monoclinic Hf2ZrSe4Te2 (space group C2/m), nanosheet, 1-layer by PBE+D3(BJ) (remark: doubtful) → density of states within about 0.2 eV of the Fermi level 0.154 states/eV per atom
PtNiSi2 (space group Pmn21), (100) surface, 7.0 Å film by RPBE → density of states within about 0.2 eV of the Fermi level 0.434 states/eV per atom
rhombohedral NiPt (space group R-3m) by DFT-PBEsol → density of states within about 0.2 eV of the Fermi level 1.473 states/eV per atom, mean Fermi velocity 3.345 10⁵ m/s, spin polarisation near the Fermi level -63.97 %, largest spin moment on one atom 0.775 μB; vs measured: Ni0.5Pt0.5 (alloy, Fm-3m): ordered moment 0.28 μB (for Ni, magnetic diffuse neutron scattering)
Cu3Au-type HfRh3 by DFT-r2SCAN → density of states within about 0.2 eV of the Fermi level 0.823 states/eV per atom, mean Fermi velocity 4.559 10⁵ m/s
ordered Hf0.5Ti0.5Si, (010)-oriented film, approximately 10 Å thick, indexed in the ordered unit cell, with Nb on the outermost Hf sites by DFT-PBE → density of states within about 0.2 eV of the Fermi level 0.685 states/eV per atom, spin polarisation near the Fermi level -5.55 %, largest spin moment on one atom 0.120 μB
orthorhombic vanadium-gallium (V3Ga) (space group Cmmm), (010) facet, 8.3 Å slab by DFT-PBE → density of states within about 0.2 eV of the Fermi level 1.006 states/eV per atom
orthorhombic MgCuAl2(001) surface (space group Cmcm), 14.1 Å slab by DFT-r2SCAN → density of states within about 0.2 eV of the Fermi level 0.348 states/eV per atom
orthorhombic Sc3CoC4(100) surface (space group Immm), 8.5 Å slab by DFT-PBEsol → density of states within about 0.2 eV of the Fermi level 0.591 states/eV per atom